Computed values

Crystal  Space group  System  Method  Remark  Result  expt.
half-Heusler NiMnSb  F-43m, cubic  P = 10 GPa  SevenNet-0 (machine-learned potential)  -  volume 15.6 Å³/atom  NiMnSb (F-43m) at ambient pressure: volume 17.35 Å³/atom (diffraction)
Co3Cu3Cd2N2 (cobalt copper cadmium nitride)  P-4m2, tetragonal  -  DFT-PBEsol  -  volume 11.3 Å³/atom  -
SrSiP2  P3m1  -  rVV10  -  volume 27.2 Å³/atom  -
V2MoNiSi2  R3m  -  DFT-PBEsol  -  density 6.333 g/cm³; mean distance to the nearest neighbour 2.417 Å; lattice constant a 4.028 Å; lattice constant c 17.50 Å; mean distance from the Mo site to its 8 nearest neighbours 2.598 Å  -
rock-salt HfB  -  -  revPBE  -  density of states within about 0.2 eV of the Fermi level 0.563 states/eV per atom; mean Fermi velocity 6.706 10⁵ m/s  -
ordered Mg0.5Zn0.5ZrO3  R3, rhombohedral  -  MACE-MPA-0 (machine-learned potential)  without LO-TO splitting  highest zone-center phonon 696 cm-1  -
ZnGeCSe  I212121  +4.5% biaxial strain in the (100) plane, other dimensions held  DFT-r2SCAN  -  theoretical band gap 0.53 eV  -
NiB (nickel boride)  P63/mmc, hexagonal  (0001) biaxial strain, ε = +3%  RPBE  -  volume 9.0 Å³/atom  unstrained NiB (Cmcm): volume 8.02 Å³/atom (diffraction)
GeBi2SeTe3  Imm2  -  DFT (LDA)  -  density 7.367 g/cm³; mean distance to the nearest neighbour 2.810 Å; lattice constant a 5.947 Å; lattice constant b 6.056 Å; lattice constant c 11.92 Å; mean distance from the Bi site to its 6 nearest neighbours 3.039 Å  -
ordered AlAs0.75Sb0.25  Pmm2, orthorhombic  using the Ga4As3Sb cell parameters  GFN1-xTB (tight binding)  -  bulk modulus 36 GPa  -
NbWS3Se  P3m1, trigonal  (0001) biaxial strain, ε = -0.8%  PBE+D3(BJ)  -  volume 18.3 Å³/atom  -
intermetallic Ac2ZnPb  Fm-3m, cubic  -  DFT-PBEsol  -  volume 31.7 Å³/atom  -
Ti2TaPd3Ge3 (titanium tantalum palladium germanide)  Amm2, orthorhombic  -  DFT-r2SCAN  -  theoretical band gap 0.00 eV  -
Ba2ZrPbO6 (barium zirconium lead oxide)  P4/mmm, tetragonal  (110) biaxial strain, ε = -0.5%  vdW-DF-C09  -  volume 15.2 Å³/atom  -
rock-salt AlSb  Fm-3m, cubic  P = 0.5 GPa  BLYP+SOC  doubtful: it includes the strain energy of another functional's geometry  enthalpy relative to the wurtzite structure 376.4 meV/atom  -
SnGe5Se2Te4  Cm, monoclinic  uniaxial strain ∥ [001]: +2%, transverse dimensions constant  DFT-PBE  -  mean distance to the nearest neighbour 2.765 Å; shortest distance from Sn to its first shell of neighbours 2.849 Å; longest distance from Sn to its first shell of neighbours 3.335 Å  -
FeRhPdAl  Pmmm  -  DFT (LDA)  not the ground state  density of states within about 0.2 eV of the Fermi level 0.967 states/eV per atom; mean Fermi velocity 2.654 10⁵ m/s; spin polarisation near the Fermi level -62.86 %; largest spin moment on one atom 2.915 μB  -
GaN (gallium nitride)  -  (0001) biaxial strain, ε = +1%  GFN1-xTB (tight binding)  -  energy relative to the unstrained cell 1.717 meV/atom; mean in-plane stress, positive in tension 2.094 GPa  -
ordered In0.5Ga0.5AlO3  R3, rhombohedral  P = 7.5 GPa  HSE06@PBE  -  theoretical smallest direct gap 5.394 eV  -
ordered Ga0.4Al0.6P0.6As0.4  R3m, rhombohedral  (0001) biaxial strain, ε = -0.75%  DFT-PBE  -  electron effective mass 0.37 m_e  -
Ti2CoSi (titanium cobalt silicide)  F-43m, cubic  under biaxial strain of +2% in the (001) plane, other dimensions fixed  DFT-PBE  -  largest spin moment on one atom 1.153 μB; energy relative to the unstrained cell 9.123 meV/atom; mean in-plane stress, positive in tension 6.388 GPa  -
PbMgZnN2 (lead magnesium zinc nitride)  P2/c, monoclinic  -  DFT-PBE  -  mean distance from the Pb site to its first shell of neighbours 2.933 Å  -
ordered Si1.5Ge0.5C  P3m1, trigonal  -  MACE-MPA-0 (machine-learned potential)  -  shear modulus (Hill average) 35.85 GPa; Young's modulus (Hill average) 97.32 GPa; elastic constant C11 248.0 GPa; elastic constant C12 87.25 GPa; elastic constant C13 55.49 GPa; elastic constant C33 162.0 GPa  -
intermetallic Ag3Cu3AlSn  Pm, monoclinic  (001) biaxial strain, ε = +2.4%  MACE-MPA-0 (machine-learned potential)  -  volume 16.1 Å³/atom  -
Cs2AgGaCl6  P4/mmm  at 3 GPa  DFT-PBE  -  density of states within about 0.2 eV of the Fermi level 0.104 states/eV per atom  -
WSiC2  P3m1, trigonal  P = 4 GPa  DFT-PBEsol  -  change in volume -1.603 %  -
InGaAlSb3 (indium gallium aluminum antimonide)  P3m1, trigonal  -  DFT-PBEsol  -  bulk modulus 49 GPa  -
LiH (lithium hydride)  Fm-3m, cubic  -  DFT-PBE  -  mean electronic relative permittivity 4.427; long-wavelength refractive index (mean over directions) 2.104; birefringence (extraordinary less ordinary index) 0.000  electronic permittivity 3.6 (low temperature), refractive index 1.9847 (at 589.2 nm, 298 K, prism refraction)
Co4FeSbO8  C2/m, monoclinic  -  PBE+U  -  lattice constant a 10.48 Å; lattice constant b 6.012 Å; lattice constant c 6.160 Å; β of the conventional cell 124.3 °  -
Al4TeSeS2  P3m1  -  DFT (LDA)  -  electron effective mass 0.64 m_e  -
ordered Si0.5Ge0.5  Imm2, orthorhombic  -  PET-OMat-S (machine-learned potential)  -  volume 21.9 Å³/atom  -
SbTe3  R3m, rhombohedral  P = 4 GPa  DFT-PBEsol  -  volume 27.7 Å³/atom  -